Calculations on the monoclinic zirconium oxide(001) surface in No. 14 (5.2 Å film) with DFT (PBE) yield a VBM depth below vacuum of 7.08 eV.
With PBE+D3(BJ), we obtain for a sheet of WSSe in No. 160 (1 layer) (remark: doubtful) a VBM depth below vacuum of 5.73 eV.
Calculations on the ordered Ge0.5Si0.5O2(001) surface in No. 113 (5.6 Å film) with HSE06@PBE yield a VBM depth below vacuum of 9.42 eV.
Calculations on the In3Ga3Sb2As4(010) surface in No. 8 (19.2 Å film) with DFT (PBE) yield a VBM depth below vacuum of 4.51 eV.
Calculations on a (110) film of BPC2 (about 11 Å thick ({112} on the underlying tetragonal axes)) with DFT (PBEsol) yield a VBM depth below vacuum of 5.05 eV.
Calculations on the (11-20) surface of Pb2SnS2Te in P3m1 (8.7 Å film) with HSE03 yield a VBM depth below vacuum of 4.70 eV.
With vdW-DF-C09, we obtain for the (100) surface of Al3P2As in I-4m2 (5.9 Å film) a VBM depth below vacuum of 5.42 eV.
Calculations on a sheet of α-stannous oxide in No. 129 (2 layers) with DFT-LDA yield a VBM depth below vacuum of 4.80 eV. Experiment gives SnO (P4/nmm) an ionisation energy of 4.65 eV (film, p-type, measured in air, photoelectron spectroscopy in air).
Calculations on the (100) surface of Cd3S2Se in Imm2 (8.4 Å film) with SCAN yield a VBM depth below vacuum of 6.18 eV.
Calculations on the (10-11) surface of hexagonal-diamond Ge in P63/mmc (7.8 Å film, hydrogen-capped) with DFT-LDA yield a VBM depth below vacuum of 4.26 eV.
Calculations on a sheet of ordered Zr0.5Ti0.5S3 with r²SCAN+D3(BJ)-ATM (remark: doubtful) yield a VBM depth below vacuum of 6.05 eV.
Calculations on the O3-sodium cobalt oxide(11-20) surface in No. 166 (5.9 Å film) with DFT (PBE) yield a VBM depth below vacuum of 3.40 eV.
With PBE0@PBE, we obtain for a (001) film of silver(I) chloride (AgCl) (about 11 Å thick) a VBM depth below vacuum of 6.97 eV.
With r2SCAN meta-GGA, we obtain for the (11-20) surface of Ga2AlP2As in P3m1 (3.9 Å film) a VBM depth below vacuum of 5.87 eV.
With DFT-LDA, we obtain for a sheet of SnPtSe4 in No. 10 (1 layer) a VBM depth below vacuum of 5.61 eV.
Calculations on the zinc-blende cadmium(II) sulfide(110) surface in No. 216 (6.2 Å film) with PBE+D3 yield a VBM depth below vacuum of 5.71 eV. In the lab, CdS (phase not stated) shows an ionisation energy of 6.7 eV (single crystal, (110) face, 1x1 surface).
With DFT (PBE), we obtain for a sheet of ordered SnS0.5Se0.5 in No. 26 (3 layers) (remark: doubtful) a VBM depth below vacuum of 4.56 eV.
With PBE0@PBE, we obtain for the (110) surface of ZnTe in F-43m (8.6 Å film) a VBM depth below vacuum of 6.07 eV. When it is measured, the ionisation energy is 5.75 eV ((110) face).
With DFT (PBEsol), we obtain for a (001) film of germanium oxide (GeO2) (about 7 Å thick, with Si for the outermost Ge) a VBM depth below vacuum of 7.58 eV.
Calculations on the ordered In0.25Ga0.25Al0.5N(100) surface in No. 82 (9.2 Å film) with HSE06@PBE yield a VBM depth below vacuum of 5.47 eV.
Calculations on a sheet of bulk Janus 3R-MoSSe (4 layers) with HSE06 hybrid DFT (remark: doubtful: the step to a band edge, which was taken from another method's bands, may not hold here) yield a VBM depth below vacuum of 3.70 eV.
With DFT (PBE), we obtain for the SrZnNF(100) surface in No. 129 (3.7 Å film) a VBM depth below vacuum of 2.99 eV.
With MS2, we obtain for the (100) surface of HfO2 in P42/nmc (3.6 Å film) a VBM depth below vacuum of 6.27 eV.
With revPBE, we obtain for the ordered In0.5Al0.5P0.5Sb0.5(11-20) surface in No. 160 (8.5 Å film) a VBM depth below vacuum of 4.84 eV.
With HSE06 hybrid DFT, we obtain for the cuprite dicopper oxide(111) surface (9.8 Å film) a VBM depth below vacuum of 5.68 eV. In experiments on it, the ionisation energy is 5.62 eV (cuprite, simple cubic, (111) face, 300 K, photoemission with 6 eV laser light).
With r2SCAN meta-GGA, we obtain for the tetragonal tungstic oxide(100) surface in No. 130 (13.2 Å film) a VBM depth below vacuum of 8.99 eV.
With r2SCAN meta-GGA, we obtain for the (010) surface of CdSb in Pbca (12.2 Å film) a VBM depth below vacuum of 4.57 eV.
With HSE06@PBE, we obtain for the ordered Sn0.5Ge0.5O2(010) surface in No. 65 (9.8 Å film) a VBM depth below vacuum of 8.51 eV.
Calculations on the (111) face of elemental silicon (Si) (9.4 Å film, hydrogen-capped) with rSCAN yield a VBM depth below vacuum of 5.00 eV.
Calculations on the Ti2N2O(110) surface in No. 36 (5.2 Å film) with DFT (PBE) yield a VBM depth below vacuum of 4.88 eV.
Calculations on the Ga2NP(11-20) surface in No. 156 (3.5 Å film) with r²SCAN+D4 yield a VBM depth below vacuum of 5.73 eV.
Calculations on the (110) face of potassium iodide (KI) in No. 221 (15.4 Å film) with PBE+SOC yield a VBM depth below vacuum of 4.58 eV. In experiments on KI (Fm-3m), the ionisation energy is 7 eV (approximate intrinsic photoelectric threshold, photoemission threshold).